WC run on AlB2-type MgB2, at 20 GPa finished: volume = 8.7 Å³ per atom; vs measured: MgB2 (P6/mmm) at ambient pressure: volume 9.68 Å³/atom (diffraction)
DFT (PBE) run on laurite (RuS2) finished: volume = 15.0 Å³ per atom; vs measured: volume 14.72 Å³/atom (diffraction)
PBEsol on HSE06 bands + SOC run on BN in F-43m, cubic, (001) biaxial strain, ε = +0.5% finished: electron mobility at 300 K (mean over directions) = 1104 cm²/(V s), electron mobility at 300 K (in the strained plane, on average) = 1378 cm²/(V s), electron mobility at 300 K (normal to the strained plane) = 554.7 cm²/(V s), hole mobility at 300 K (mean over directions) = 365.8 cm²/(V s), hole mobility at 300 K (in the strained plane, on average) = 378.7 cm²/(V s), hole mobility at 300 K (normal to the strained plane) = 339.9 cm²/(V s); vs measured: BN (cubic, F-43m): hole mobility 500 cm²/(V s) (300 K, p-type, acceptor concentration 5e18 cm-3); BN (zincblende, F-43m): electron mobility 200 cm²/(V s) (n-type, highest achieved, donor density 6e16 cm-3)
DFT (PBEsol) run on YGaN2 in P-4m2, tetragonal finished: volume = 14.5 Å³ per atom
DFT (PBEsol) run on RuV2W in Fm-3m, cubic, at the lattice parameters of WMo2Ru finished: mean distance to the nearest neighbour = 2.694 Å, mean distance from the V site to its 8 nearest neighbours = 2.694 Å
PET-OMAD-S+D3(BJ) (machine-learned potential) run on rock-salt NaF in Fm-3m, cubic, uniaxial strain ∥ [111]: -1% finished: volume = 11.9 Å³ per atom; vs measured: unstrained NaF (Fm-3m): volume 12.49 Å³/atom (341 K, diffraction)
DFT (PBE) run on Cr3Si-type Nb3Sb finished: volume = 18.6 Å³ per atom; vs measured: volume 18.19 Å³/atom (diffraction)
PBE0@PBE run on lonsdaleite Si finished: calculated band gap = 1.59 eV; vs measured: band gap 1.2 eV (4-layer polytype, optical transmission)
DFT (r2SCAN) run on D022 VAl3 in I4/mmm, +4.5% uniaxial strain along [110] finished: mean transverse strain = -0.499 %
PET-OMat-S (machine-learned potential) run on LiMgN in F-43m finished: formation energy = -0.69 eV per atom
PET-OMAD-S (machine-learned potential) run on TlBiS2 in R-3m, at 2 GPa finished: volume = 25.0 Å³ per atom; vs measured: TlBiS2 (R-3m) at ambient pressure: volume 26.59 Å³/atom (295 K, diffraction)
vdW-DF2 run on 3R-WSe2 in R3m, rhombohedral finished: volume = 23.8 Å³ per atom; vs measured: WSe2 (P63/mmc): volume 20.15 Å³/atom (diffraction)